DFT results

Calculations on ordered Ge0.5Si2.5N4 in Pm ((001) biaxial strain, ε = +0.75%) with DFT-PBE yield a unit-cell parameter a of 7.781 Å, a unit-cell edge length b of 2.979 Å, a c of 7.729 Å, a mass density of 3.483 g cm⁻³, an average nearest-neighbor distance of 1.754 Å and a shortest N–neighbor distance in the first coordination shell of 1.726 Å.

With rev-vdW-DF2, we obtain for O3-NaScO2 in R-3m ((0001) biaxial strain, ε = +4.5%) an average volume per atom of 12.5 Å^3/atom. In experiments on unstrained NaScO2 (R-3m), the volume is 11.77 Å³/atom (diffraction).

Calculations on Chevrel-phase NaMo6Se8 with BLYP yield a theoretical band gap of 0.00 eV.

Calculations on WRe2SnTe8 in Pm (under an applied pressure of 2 GPa) with DFT (LDA) yield a mean density of states in a window of roughly ±0.4 eV centred on EF of 0.580 states/eV per atom.

Calculations on Ba2HfRuO6 in P4/mmm ((001) biaxial strain, ε = -1.6%) with DFT-r2SCAN (remark: not the ground state) yield an average volume per atom of 13.4 Å^3/atom.

With DFT-PBEsol, we obtain for InGaO3 in R-3 a unit-cell parameter a of 5.242 Å, a c of 14.12 Å, a mass density of 6.898 g cm⁻³, an average nearest-neighbor distance of 1.988 Å, a shortest In–neighbor distance in the first coordination shell of 2.110 Å and a longest In–neighbour distance in the first coordination sphere of 2.277 Å.

Calculations on zinc-blende AlP in F-43m with DFT-PBE (remark: without LO-TO splitting) yield a maximum zone-center phonon frequency (no LO-TO splitting) of 428 cm⁻¹. In experiments on it, the zone-centre TO phonon is 54.5 meV (zincblende).

Calculations on Au3CuSn4 in C2/m ((001) biaxial strain, ε = +2%) with PBEsol+D3(BJ) yield a mean density of states in a window of roughly ±0.2 eV centred on EF of 0.345 states/eV per atom.